Task: estimate the DFT-r2SCAN result for half-Heusler AsLiZn.
Answer: longitudinal speed of sound in a polycrystal 5.104 km/s, transverse speed of sound in a polycrystal 3.144 km/s and elastic Debye temperature 400.5 K

Task: estimate the PET-OMat-S (machine-learned potential) result for monoclinic GeSi14Sn (Cm).
Answer: longitudinal speed of sound in a polycrystal 7.309 km/s, transverse speed of sound in a polycrystal 4.371 km/s and elastic Debye temperature 518.6 K

Q: What does MACE-MPA-0 (machine-learned potential) give for cubic S3SeZn4 (P-43m)?
A: The longitudinal speed of sound in a polycrystal is 4.980 km/s, the transverse speed of sound in a polycrystal is 2.628 km/s and the elastic Debye temperature is 316.7 K.

Task: estimate the DFT-PBEsol result for Li2Sr6SbAsO12 (R-3).
Answer: longitudinal speed of sound in a polycrystal 5.783 km/s, transverse speed of sound in a polycrystal 3.224 km/s and elastic Debye temperature 449.3 K

Task: estimate the PET-MAD-S 1.6 (machine-learned potential) result for cubic Se2Sn (Fd-3m).
Answer: longitudinal speed of sound in a polycrystal 3.494 km/s, transverse speed of sound in a polycrystal 1.991 km/s and elastic Debye temperature 219.5 K
Experimentally, Se2Sn (1T, CdI2-type, P-3m1) has a Debye temperature of 180 K (powder, calorimetric, low-temperature heat capacity).

Task: estimate the rVV10 result for cubic CdO (Fm-3m) (remark: doubtful).
Answer: longitudinal speed of sound in a polycrystal 4.945 km/s, transverse speed of sound in a polycrystal 2.407 km/s and elastic Debye temperature 336.2 K
In experiments on it, the Debye temperature is 255 K (NaCl type, 298 K, diffraction, X-ray Debye-Waller factors).

Task: estimate the PBE+D3(BJ) result for cubic HgIn4S8Zn (F-43m).
Answer: longitudinal speed of sound in a polycrystal 4.335 km/s, transverse speed of sound in a polycrystal 1.903 km/s and elastic Debye temperature 226.3 K

Q: What does PET-OMat-S+D3(BJ) (machine-learned potential) give for AsGa?
A: The longitudinal speed of sound in a polycrystal is 4.759 km/s, the transverse speed of sound in a polycrystal is 2.736 km/s and the elastic Debye temperature is 318.2 K.
As measured, it has a longitudinal speed of sound of 5.24 km/s, a transverse speed of sound of 3.35 km/s (single crystal, 300 K, piezoelectrically active shear mode) and a Debye temperature of 350 K.

Task: estimate the DFT-PBEsol result for CuAg3I4 (P-43m).
Answer: longitudinal speed of sound in a polycrystal 2.861 km/s, transverse speed of sound in a polycrystal 1.171 km/s and elastic Debye temperature 125.0 K

Task: estimate the DFT-PBE result for SnF2 (Fm-3m).
Answer: longitudinal speed of sound in a polycrystal 4.246 km/s, transverse speed of sound in a polycrystal 1.742 km/s and elastic Debye temperature 229.2 K
Experimentally, SnF2 (monoclinic, C2/c) has a Debye temperature of 198.4 K (single crystal, 293 K, from elastic constants, from Hill average velocities).

Q: What does DFT-r2SCAN give for tetragonal CGe5Si2 (P-42m)?
A: The longitudinal speed of sound in a polycrystal is 6.253 km/s, the transverse speed of sound in a polycrystal is 3.779 km/s and the elastic Debye temperature is 464.7 K.

Task: estimate the DFT (LDA) result for Si.
Answer: longitudinal speed of sound in a polycrystal 8.801 km/s, transverse speed of sound in a polycrystal 5.258 km/s and elastic Debye temperature 642.9 K
In experiments on it, the longitudinal speed of sound is 9 km/s (anisotropic), the transverse speed of sound is 5.35 km/s (298 K, isotropic average from elastic moduli) and the Debye temperature is 658 K (diamond).

Q: What does DFT-PBEsol give for monoclinic InNa3S6Y2 (C2/m)?
A: The longitudinal speed of sound in a polycrystal is 5.021 km/s, the transverse speed of sound in a polycrystal is 2.915 km/s and the elastic Debye temperature is 345.3 K.

Task: estimate the AM05 result for InP.
Answer: longitudinal speed of sound in a polycrystal 4.802 km/s, transverse speed of sound in a polycrystal 2.645 km/s and elastic Debye temperature 296.4 K
In the lab, it shows a longitudinal speed of sound of 4.99 km/s, a transverse speed of sound of 3.103 km/s (zincblende, 300 K, one of two shear modes) and a Debye temperature of 425 K (quoted as acoustic-phonon Debye temperature, approximate).

Q: What does DFT-PBE give for cubic In4PSb3 (P-43m)?
A: The longitudinal speed of sound in a polycrystal is 3.588 km/s, the transverse speed of sound in a polycrystal is 1.961 km/s and the elastic Debye temperature is 201.3 K.

Task: estimate the PET-OMAD-S (machine-learned potential) result for Al6P2SbAs3 (Cm).
Answer: longitudinal speed of sound in a polycrystal 5.801 km/s, transverse speed of sound in a polycrystal 3.210 km/s and elastic Debye temperature 374.7 K

Task: estimate the GFN1-xTB (tight binding) result for rock-salt AlAs (Fm-3m).
Answer: longitudinal speed of sound in a polycrystal 5.136 km/s, transverse speed of sound in a polycrystal 2.518 km/s and elastic Debye temperature 330.5 K
Experimentally, AlAs (F-43m) has a longitudinal speed of sound of 5.7 km/s (approximate, derived from GaAs/AlAs superlattice line frequencies with elastic model, along growth axis, Raman folded acoustic phonons). Experimentally, AlAs (cubic, F-43m) has a Debye temperature of 417 K (300 K).

Task: estimate the DFT-PBEsol result for CsI (Fm-3m).
Answer: longitudinal speed of sound in a polycrystal 2.037 km/s, transverse speed of sound in a polycrystal 1.077 km/s and elastic Debye temperature 93.74 K
When CsI (CsCl structure, Pm-3m) is measured, the longitudinal speed of sound is 2.212 km/s (polycrystal, derived from elastic constants and density, VRH average). When CsI (CsCl type, Pm-3m) is measured, the transverse speed of sound is 1.276 km/s (286 K, Hill average of single-crystal elastic constants, ultrasonic pulse). When CsI (Pm-3m) is measured, the Debye temperature is 126 K (from the elastic constants, on a single crystal).

Task: estimate the DFT-PBEsol result for rhombohedral Cd2O6SnTi (R3).
Answer: longitudinal speed of sound in a polycrystal 5.755 km/s, transverse speed of sound in a polycrystal 2.689 km/s and elastic Debye temperature 389.1 K

Task: estimate the DFT-r2SCAN result for Zn3CdTe2Se2 (Fmm2).
Answer: longitudinal speed of sound in a polycrystal 3.897 km/s, transverse speed of sound in a polycrystal 2.042 km/s and elastic Debye temperature 226.5 K

Task: estimate the DFT (LDA) result for cubic In4P3Sb (P-43m).
Answer: longitudinal speed of sound in a polycrystal 4.351 km/s, transverse speed of sound in a polycrystal 2.296 km/s and elastic Debye temperature 254.5 K

Task: estimate the DFT-PBEsol result for beta-HgS (remark: doubtful).
Answer: longitudinal speed of sound in a polycrystal 3.223 km/s, transverse speed of sound in a polycrystal 1.350 km/s and elastic Debye temperature 154.3 K
Measurements on HgS (cinnabar, P3121) find a longitudinal speed of sound of 2.4 km/s and a transverse speed of sound of 1.27 km/s. Measurements on HgS (phase not stated) find a Debye temperature of 152 K (calorimetric, extrapolated to 0 K).

Task: estimate the DFT-PBEsol result for cubic CCa3O (Pm-3m).
Answer: longitudinal speed of sound in a polycrystal 7.325 km/s, transverse speed of sound in a polycrystal 4.532 km/s and elastic Debye temperature 568.3 K

Task: estimate the DFT-r2SCAN result for tetragonal Ge5N8Si (I-4).
Answer: longitudinal speed of sound in a polycrystal 8.335 km/s, transverse speed of sound in a polycrystal 4.681 km/s and elastic Debye temperature 698.1 K

Q: What does PET-OMat-S (machine-learned potential) give for AlGa5As2Sb4 (C222)?
A: The longitudinal speed of sound in a polycrystal is 4.236 km/s, the transverse speed of sound in a polycrystal is 2.492 km/s and the elastic Debye temperature is 270.9 K.

Task: estimate the WC result for antiperovskite OPbSr3 (Pm-3m) (remark: doubtful).
Answer: longitudinal speed of sound in a polycrystal 4.019 km/s, transverse speed of sound in a polycrystal 2.479 km/s and elastic Debye temperature 271.8 K

Q: What does MACE-MPA-0 (machine-learned potential) give for monoclinic Al5InN2P4 (Pm)?
A: The longitudinal speed of sound in a polycrystal is 7.016 km/s, the transverse speed of sound in a polycrystal is 3.672 km/s and the elastic Debye temperature is 469.3 K.

Q: What does r²SCAN+D3(BJ) give for cubic CN3Sc4 (Pm-3m)?
A: The longitudinal speed of sound in a polycrystal is 9.744 km/s, the transverse speed of sound in a polycrystal is 5.907 km/s and the elastic Debye temperature is 859.2 K.

Task: estimate the GFN1-xTB (tight binding) result for orthorhombic Ge3Si2Sn (Cmc2_1).
Answer: longitudinal speed of sound in a polycrystal 5.199 km/s, transverse speed of sound in a polycrystal 2.744 km/s and elastic Debye temperature 314.9 K

Q: What does DFT-PBE give for orthorhombic BaCa3N4Zn2 (Amm2)?
A: The longitudinal speed of sound in a polycrystal is 5.099 km/s, the transverse speed of sound in a polycrystal is 2.703 km/s and the elastic Debye temperature is 341.8 K.

Q: What does PET-OMat-S (machine-learned potential) give for cubic AlIn3N4 (P-43m)?
A: The longitudinal speed of sound in a polycrystal is 6.110 km/s, the transverse speed of sound in a polycrystal is 3.383 km/s and the elastic Debye temperature is 459.8 K.

Task: estimate the PET-OMAD-S (machine-learned potential) result for A15 Nb3Pt (Pm-3n).
Answer: longitudinal speed of sound in a polycrystal 5.061 km/s, transverse speed of sound in a polycrystal 2.547 km/s and elastic Debye temperature 331.4 K